Computed values

## ordered In0.25Al0.5Ga0.25As0.75Sb0.25 (Cm)
PBEsol results
isotropic shear modulus μ (Hill approximation): 32.90 GPa
Young's modulus (Voigt–Reuss–Hill average): 83.59 GPa
highest zone-center phonon frequency of the computed cell: 357.1 1/cm
mixing enthalpy with respect to Cm InGa3As3Sb and Cm InAl3As3Sb: 11.15 meV/atom
Poisson's ratio (Voigt–Reuss–Hill average): 0.271
empirical-model Hv: 4.967 GPa

## ordered PbTe0.75S0.25 (Pm-3m)
LDA results
remark: doubtful
isotropic shear modulus μ (Hill approximation): 31.60 GPa
Young's modulus (Voigt–Reuss–Hill average): 78.90 GPa
Poisson's ratio (Voigt–Reuss–Hill average): 0.248
longitudinal sound velocity v_l (polycrystalline): 3.329 km/s
shear sound speed (polycrystalline): 1.927 km/s
Debye temperature from elastic wave velocities: 204.2 K

## In2GaAl2Sb5 (Cm)
LDA results
isotropic shear modulus μ (Hill approximation): 28.41 GPa
Young's modulus (Voigt–Reuss–Hill average): 72.11 GPa
Poisson's ratio (Voigt–Reuss–Hill average): 0.269
empirical-model Hv: 4.290 GPa

## PbS3SeSn3 (P4/mmm)
PBE results
remark: doubtful
isotropic shear modulus μ (Hill approximation): 29.42 GPa
Young's modulus (Voigt–Reuss–Hill average): 74.49 GPa
Poisson's ratio (Voigt–Reuss–Hill average): 0.266
longitudinal sound velocity v_l (polycrystalline): 3.970 km/s
shear sound speed (polycrystalline): 2.241 km/s
Debye temperature from elastic wave velocities: 250.0 K

## C5Ta4Zr (R-3m)
PET-OMAD-S (machine-learned potential) results
isotropic shear modulus μ (Hill approximation): 163.1 GPa
Young's modulus (Voigt–Reuss–Hill average): 411.5 GPa
elastic stiffness c11: 494.4 GPa
elastic stiffness c12: 161.6 GPa
elastic stiffness c13: 207.3 GPa
elastic stiffness c33: 442.6 GPa
expt.: Ta0.8Zr0.2C (alloy, Fm-3m): Young's modulus 520 GPa (nanoindentation); C5Ta4Zr (Fm-3m): shear modulus 178 GPa (298 K, about 91% dense)

## O7Pb2Rb2Sn2 (P-3)
MACE-MPA-0 (machine-learned potential) results
isotropic shear modulus μ (Hill approximation): 12.59 GPa
Young's modulus (Voigt–Reuss–Hill average): 33.15 GPa
elastic stiffness c11: 57.46 GPa
elastic stiffness c12: 23.49 GPa
elastic stiffness c13: 17.30 GPa
elastic stiffness c33: 43.88 GPa

## Al5Rh2Ru3 (C2/m)
SevenNet-l3i5 (machine-learned potential) results
isotropic shear modulus μ (Hill approximation): 72.81 GPa
Young's modulus (Voigt–Reuss–Hill average): 194.8 GPa
Poisson's ratio (Voigt–Reuss–Hill average): 0.338

## ordered Al0.5In0.5GaO3 (R3)
MACE-MPA-0 (machine-learned potential) results
isotropic shear modulus μ (Hill approximation): 84.92 GPa
Young's modulus (Voigt–Reuss–Hill average): 220.7 GPa
highest zone-center phonon frequency of the computed cell: 650.2 1/cm
mixing enthalpy with respect to R32 InGaO3 and R32 AlGaO3: 6.295 meV/atom
Poisson's ratio (Voigt–Reuss–Hill average): 0.300
longitudinal sound velocity v_l (polycrystalline): 7.002 km/s